We ran GGA-PBE on monoclinic GaInO3 in C2/m, no. 12 and found that its crystal density is 6.398 g/cm³, its ⟨d_NN⟩ is 1.994 Å, its a is 11.37 Å, its b lattice parameter is 3.197 Å, its length of lattice vector c is 6.874 Å and its interaxial angle β in the conventional cell is 104.9 °.
We ran GGA-PBEsol on RuZrPb2O6 in I4/m, no. 87 and found that its crystal density is 8.976 g/cm³, its ⟨d_NN⟩ is 2.117 Å, its a is 5.663 Å, its length of lattice vector c is 8.108 Å and its average bond length from Pb to its 12 closest atoms is 2.849 Å.
When Sn2Cd2As3P in C2, no. 5 is calculated with GGA-PBE, the crystal density is 5.218 g/cm³, the ⟨d_NN⟩ is 2.608 Å, the a is 13.51 Å, the b lattice parameter is 6.169 Å, the length of lattice vector c is 6.135 Å and the interaxial angle β in the conventional cell is 116.7 °.
When Si2CSn in Cm is calculated with r²SCAN, the crystal density is 4.355 g/cm³, the ⟨d_NN⟩ is 2.067 Å, the a is 14.03 Å, the b lattice parameter is 3.522 Å, the length of lattice vector c is 6.485 Å and the interaxial angle β in the conventional cell is 117.1 °.
We ran r²SCAN on ZrHfLaNaO6 in Cm, no. 8 and found that its crystal density is 6.574 g/cm³, its ⟨d_NN⟩ is 2.135 Å, its a is 9.876 Å, its b lattice parameter is 5.776 Å, its length of lattice vector c is 5.728 Å and its interaxial angle β in the conventional cell is 125.3 °.
When NaBH4 (face-centred cubic, Fm-3m) is measured, the density is 1.074 g/cm³. When NaBH4 in P42/nmc is calculated with GGA-PBEsol, the crystal density is 1.182 g/cm³, the ⟨d_NN⟩ is 1.430 Å and the minimum interatomic distance is 1.231 Å.
When GaInAsP in Pmc21, no. 26 is calculated with GGA-PBE, the crystal density is 4.827 g/cm³, the ⟨d_NN⟩ is 2.461 Å, the a is 4.128 Å, the b lattice parameter is 7.154 Å, the length of lattice vector c is 6.767 Å and the average bond length from P to its 4 closest atoms is 2.482 Å.
In experiments on NiSi (Pnma), the density is 5.86 g/cm³ (B31 (MnP type)) and a = 5.18, b = 3.34, c = 5.62 Å (diffraction, on the paper's own axes). We ran GGA-PBE on B31 NiSi and found that its crystal density is 5.892 g/cm³, its ⟨d_NN⟩ is 2.289 Å, its a is 5.200 Å, its b lattice parameter is 3.335 Å, its length of lattice vector c is 5.640 Å and its average bond length from Si to its 6 closest atoms is 2.357 Å.
We ran r²SCAN on AlGaInAsSb2 in C222, no. 21 and found that its crystal density is 6.282 g/cm³, its ⟨d_NN⟩ is 2.743 Å, its a is 7.686 Å, its b lattice parameter is 23.23 Å, its length of lattice vector c is 3.139 Å and its average bond length from In to its 6 closest atoms is 2.989 Å.
When ordered Hf0.5Zr0.5O2 in I41/a, no. 88 is calculated with GGA-PBEsol, the crystal density is 8.380 g/cm³, the ⟨d_NN⟩ is 2.064 Å, the a is 5.057 Å, the length of lattice vector c is 10.34 Å, the average bond length from Zr to its 4 closest atoms is 2.073 Å and the average bond length from Hf to its 4 closest atoms is 2.062 Å.
We ran GGA-PBEsol on Al2Ag2Se3S in C2, no. 5 and found that its crystal density is 4.843 g/cm³, its ⟨d_NN⟩ is 2.375 Å, its a is 12.28 Å, its b lattice parameter is 5.890 Å, its length of lattice vector c is 5.785 Å and its interaxial angle β in the conventional cell is 118.0 °.
We ran GGA-PBE on HfZr2N3 in Immm and found that its crystal density is 9.309 g/cm³, its ⟨d_NN⟩ is 2.268 Å, its a is 3.235 Å, its b lattice parameter is 4.572 Å, its length of lattice vector c is 9.721 Å and its average bond length from Hf to its 6 closest atoms is 2.262 Å.
When Li8SrCaB4O12 in P2/m is calculated with GGA-PBE, the crystal density is 2.522 g/cm³, the ⟨d_NN⟩ is 1.653 Å, the a is 8.386 Å, the b lattice parameter is 3.551 Å, the length of lattice vector c is 9.254 Å and the interaxial angle β in the conventional cell is 91.28 °.
We ran GGA-PBE on Li18Si5Ge3 in P3m1 and found that its crystal density is 2.010 g/cm³, its ⟨d_NN⟩ is 2.552 Å, its a is 4.430 Å, its length of lattice vector c is 23.49 Å, its average bond length from Ge to its 11 closest atoms is 2.777 Å and its average bond length from Si to its 11 closest atoms is 2.766 Å.
When Si3SnGe2 in Cm, no. 8 is calculated with GGA-PBEsol, the crystal density is 4.164 g/cm³, the ⟨d_NN⟩ is 2.420 Å, the a is 13.37 Å, the b lattice parameter is 4.027 Å, the length of lattice vector c is 11.41 Å and the interaxial angle β in the conventional cell is 115.3 °.
We ran GGA-PBE on IrCo3 in Imm2, no. 44 and found that its crystal density is 12.82 g/cm³, its ⟨d_NN⟩ is 2.532 Å, its a is 2.605 Å, its b lattice parameter is 8.254 Å, its length of lattice vector c is 4.446 Å and its average bond length from Co to its 12 closest atoms is 2.566 Å.